First-principles data

monoclinic TiV in P2_1/m, No. 11
functional: r2SCAN+rVV10
cell volume per atom: 15.7 A^3/atom

rock-salt magnesium selenide
functional: r2SCAN
cell volume per atom: 20.5 A^3/atom

ScPtSn in P-62c
functional: r2SCAN
cell volume per atom: 19.4 A^3/atom
observed: volume 19.13 Å³/atom (diffraction)

monoclinic P2Te4O13 in P2_1/c, No. 14
functional: r2SCAN+rVV10
cell volume per atom: 13.7 A^3/atom
observed: volume 13.76 Å³/atom (diffraction)

Lu2ZrO5 in Cmcm
functional: r2SCAN
cell volume per atom: 15.1 A^3/atom

NbWO5 in C2/c
functional: HSEsol
cell volume per atom: 11.9 A^3/atom

cubic Zr2O in Pn-3m, No. 224, spin-restricted
functional: r2SCAN
cell volume per atom: 18.9 A^3/atom

orthorhombic ordered Mg0.75Cd0.25S in Cmmm, No. 65
functional: r2SCAN+rVV10
cell volume per atom: 18.1 A^3/atom

tolovkite (IrSbS)
functional: r2SCAN+rVV10
cell volume per atom: 18.5 A^3/atom
observed: IrSbS (Pca21): volume 18.23 Å³/atom (diffraction)

cubic Mg24Zn7BeTe32 in P-43m, No. 215
functional: HSEsol
cell volume per atom: 31.6 A^3/atom

ScHfSn in P63/mmc
functional: r2SCAN
cell volume per atom: 21.6 A^3/atom

orthorhombic ordered HoGe0.75Si0.25 in Pmm2, No. 25
functional: r2SCAN
cell volume per atom: 21.9 A^3/atom

monoclinic NbTe2 in C2/m
functional: optB86b-vdW
cell volume per atom: 26.2 A^3/atom
observed: volume 26.20 Å³/atom (diffraction)

rhombohedral Bi3Te4 in R-3m, No. 166
functional: r2SCAN+D4
cell volume per atom: 34.8 A^3/atom

orthorhombic Nd2InTe in Cmcm, No. 63
functional: r2SCAN
cell volume per atom: 31.5 A^3/atom

orthorhombic LaAsTe in Pnma, No. 62
functional: r2SCAN+rVV10
cell volume per atom: 28.5 A^3/atom
observed: volume 28.05 Å³/atom (153 K, diffraction)

Sn2O3 in P21/c
functional: r2SCAN
cell volume per atom: 15.4 A^3/atom

hexagonal antiperovskite Ba3SbN
functional: r2SCAN
cell volume per atom: 33.3 A^3/atom

hexagonal Ti4AlCO2 in P6_3/mmc, No. 194
functional: r2SCAN
cell volume per atom: 11.5 A^3/atom

Mg3Pd4In2 in P-3m1
functional: r2SCAN+rVV10
cell volume per atom: 16.8 A^3/atom

orthorhombic La7In3 in Cmmm, No. 65
functional: r2SCAN+rVV10
cell volume per atom: 31.8 A^3/atom

monoclinic GaSb(BO3)2 in C2, No. 5
functional: HSE06
cell volume per atom: 13.9 A^3/atom

brownmillerite Sr2In2O5 in Ima2, No. 46
functional: HSEsol
cell volume per atom: 15.1 A^3/atom
observed: volume 15.46 Å³/atom (diffraction)

rhombohedral PrAgGa2 in R-3m, No. 166
functional: r2SCAN
cell volume per atom: 20.4 A^3/atom